First-principles data

formula; symmetry; case; lab value; theory; remark; calculated band gap [eV]
chalcopyrite copper aluminum telluride; -; under biaxial strain of -1.6% in the (001) plane; unstrained CuAlTe2 (I-42d): band gap 2.06 eV (approximate); DFT-HSE06; -; 2.3
Cu2Al2TeSeS2; P1, no. 1; -; -; DFT (LDA); -; 1.1
LaLuS2; R-3m, no. 166; -; -; DFT-PBEsol; -; 0.0
Bi3InSe6; R3m, no. 160; -; Bi1.5In0.5Se3 (alloy, R-3m): band gap 0.6 eV (film, optical); DD-r²SCANH+SOC; doubtful: the k-points may have missed a band edge, or a crossing of bands; 0.4
BiSbTe3; Pmn21; -; -; M06; -; 1.5
CaRhO6I; P312; -; -; RS-DDH; -; 3.7
Ba3Hf2SnO9; P-3m1, no. 164; using the Ba3Ti2SnO9 cell parameters; -; TASK; -; 6.0
scandium oxide bromide; C2/m, no. 12; -; -; r²SCANh; -; 4.5
sphalerite-type cadmium(II) selenide; -; -; band gap 1.7 eV (sphalerite, 300 K, direct); DFT (LDA); -; 0.4
Zr2SSeTe2; Pm, no. 6; -; -; HSE06+D3(BJ); -; 0.0
HfTiGe2Te2; P4mm, no. 99; -; -; DFT-HSE06; -; 0.0
Ti3C; Cmcm, no. 63; -; -; HSE12s; -; 0.0